Computed values

Calculations on PdPt₅Ge₂Si (Amm2) (at 6 GPa) with DFT-PBEsol yield a D(E) averaged from about 0.2 eV below to about 0.2 eV above EF of 0.212 states/eV per atom.
With PET-MAD-S 1.6 (machine-learned potential), we obtain for B2 NiAl (Pm-3m) a V/N of 11.7 Å³/atom. Experiment gives it a volume of 11.96 Å³/atom (diffraction).
With LAK, we obtain for Hf₃GeO₈ (Cmmm) (remark: doubtful) an orientationally averaged effective hole mass (harmonic average) of 1.006 m_0.
Calculations on wurtzite aluminum arsenide with DFT-PBEsol yield a VRH shear modulus G of 38.00 GPa, a polycrystalline Young's modulus (Hill) of 97.02 GPa, an elastic tensor component C11 of 128.4 GPa, an elastic tensor component C12 of 50.69 GPa and an elastic tensor component C13 of 36.52 GPa. When AlAs (F-43m) is measured, the shear modulus is 42.4 GPa and the Young's modulus is 116 GPa.
With PBE+U, we obtain for Ni₂Ge₂O₇ (C2/m) an E_f of -1.47 eV per atom.
With DFT-PBEsol, we obtain for HgCsAs₃O₆ (R3) (+2% biaxial strain in the (0001) plane, other dimensions held) an orientationally averaged effective hole mass (harmonic average) of 0.945 m_0, a strain energy Es of 1.968 meV atom⁻¹ and an average in-plane stress (σxx + σyy)/2 (tensile > 0) of 0.984 GPa.
Calculations on perite BiPbO₂Cl (-1% biaxial strain in the (100) plane) with HSE06@PBE yield a calculated electronic band gap of 2.90 eV. Experiment gives BiPbO2Cl (Cmcm) an optical gap of 2.45 eV (at an unstated temperature, by diffuse reflectance, on a powder).
Calculations on GeC₃ (Imm2) with GFN1-xTB (tight binding) yield a V/N of 8.8 Å³/atom.